{"compound": "(100)-oriented CoNiCu surface", "space_group": "Imm2, No. 44", "system": "film 3.7 angstroms in thickness", "method": "PET-OMat-S (machine-learned potential)", "surface energy γ [J/m²]": 2.18}
{"compound": "ordered Ba0.25Sr0.75F2", "space_group": "C2/m, No. 12", "system": "substitutional scandium impurity at the strontium site (Sc_Sr) (site 1 of 2), dopant: Sc, 16.7%", "method": "PBEsol", "total spin moment m_s of the cell [μB]": 0.926, "largest atomic spin magnetic moment [μB]": 0.593}
{"compound": "W2B", "space_group": "I4/mcm, No. 140", "system": "neutral nitrogen interstitial defect (N_i), 24-atom supercell at -2% (001) epitaxial strain", "method": "PBE", "largest displacement of a host atom [Å]": 0.264}
{"compound": "zinc-blende GaP", "space_group": "F-43m", "system": "(110) surface, 3.9 Å film", "method": "PET-OMAD-S (machine-learned potential)", "surface energy γ [J/m²]": 0.73, "measured": "surface energy = 1.9 J/m² (zinc-blende, (110) face)"}
{"compound": "rhodochrosite (MnCO3)", "space_group": "R-3c, No. 167", "method": "PBE", "largest atomic spin magnetic moment [μB]": 4.393, "measured": "ordered moment = 5 μB (calcite, for Mn)"}
{"compound": "ordered Mg0.5Zn0.5O", "space_group": "Cmmm, No. 65", "method": "PBEsol", "atomic volume [Å3/atom]": 12.4}
{"compound": "Ta2W2Se7Te", "space_group": "P3m1", "system": "S substituting for Se (site 5 of 7), 1 in 21", "method": "PBE+D3(BJ)", "substitutional energy [eV]": -0.45}
{"compound": "Rh3Se8", "space_group": "R-3, No. 148", "method": "PBEsol", "density of states N(E) averaged over approximately E_F ± 0.4 eV [states/eV per atom]": 0.286}
{"compound": "Ba2CaIrO6", "space_group": "Fm-3m", "system": "Pd substituting for Ir, 1 in 4", "method": "PET-OMat-S (machine-learned potential)", "remark": "not the ground state", "substitutional energy [eV]": 2.41}
{"compound": "PbSnTe2", "space_group": "R-3m, No. 166", "system": "neutral tellurium antisite on the lead site (Te_Pb), 28-atom supercell", "method": "PBEsol", "remark": "doubtful", "total spin moment m_s of the cell [μB]": 0.009}
{"compound": "NbC", "space_group": "I4/mmm", "system": "neutral C vacancy, under +1.6% of biaxial strain in the (001) plane, 32-atom cell, C-rich", "method": "PBEsol", "defect formation enthalpy ΔH_f [eV]": 0.23}
{"compound": "ordered SnSe1.75S0.25", "space_group": "R3m, No. 160", "method": "HSE06@PBE", "remark": "doubtful: the cells may differ in a second way, such as a distortion that only some of them made, so their differences needn't come from the stated change", "calculated band gap E_g [eV]": 0.96}
{"compound": "(110)-oriented ordered K0.5Na0.5H surface", "space_group": "P4/mmm, No. 123", "system": "film 7.7 angstroms in thickness", "method": "rSCAN", "remark": "doubtful: it includes the strain energy of another functional's geometry", "surface energy γ [J/m²]": 0.10}
{"compound": "ordered Cs0.5Rb0.5Cl0.5Br0.5", "space_group": "P4/mmm, No. 123", "method": "PBE", "highest phonon frequency at q = 0 for the cell used in the calculation [cm⁻¹]": 100.9, "enthalpy of mixing ΔH_mix from the P4/mmm end members Cs2ClBr and Rb2ClBr [meV per atom]": 4.696}
{"compound": "(001)-oriented tetragonal SnF2 surface", "system": "film 6.1 angstroms in thickness", "method": "LDA", "surface energy γ [J/m²]": 0.50}
{"compound": "PbSnSSe", "space_group": "Pmm2, No. 25", "system": "substitutional chlorine impurity at the selenium site (Cl_Se), 1/8 substitution", "method": "PBEsol", "remark": "doubtful: it includes the strain energy of another functional's geometry", "substitutional energy [eV]": -0.22}
{"compound": "InAlO3", "space_group": "R3c, No. 161", "method": "revPBE+D3(BJ)", "remark": "doubtful: it includes the strain energy of another functional's geometry", "formation energy per atom [eV/atom]": -2.25}
{"compound": "(11-20)-oriented CuPt-type In0.5Ga0.5P surface", "system": "film 8.0 angstroms in thickness", "method": "LDA", "remark": "doubtful: it includes the strain energy of another functional's geometry", "surface energy γ [J/m²]": 0.80}
{"compound": "Ge7Si", "space_group": "Pmn21", "system": "Sb substituting for Si, 1 in 4", "method": "PET-OMAD-S+D3(BJ) (machine-learned potential)", "substitutional energy [eV]": 0.69}
{"compound": "(11-20)-oriented ordered Mg0.5Cd0.5S surface", "space_group": "P3m1, No. 156", "system": "film 8.1 angstroms in thickness", "method": "PET-OMAD-S (machine-learned potential)", "surface energy γ [J/m²]": 0.47}
{"compound": "In4Te5S", "system": "sheet", "method": "PBE", "workfunction [eV]": 5.27}
{"compound": "NiFeSb", "space_group": "R3m, No. 160", "system": "substitutional gold impurity at the nickel site (Au_Ni), 1/8 substitution", "method": "vdW-DF", "remark": "doubtful: it includes the strain energy of another functional's geometry", "substitutional energy [eV]": 1.09}
{"compound": "2H-TaS2", "system": "two-dimensional crystal, thickness 1 layer", "method": "PBE+D3(BJ)", "workfunction [eV]": 5.92, "measured": "TaS2 (P63/mmc): work function = 5.6 eV"}
{"compound": "TaMoS2Te2", "space_group": "P-6m2, No. 187", "method": "PBE+D3(BJ)", "density of states N(E) averaged over approximately E_F ± 0.4 eV [states/eV per atom]": 0.522}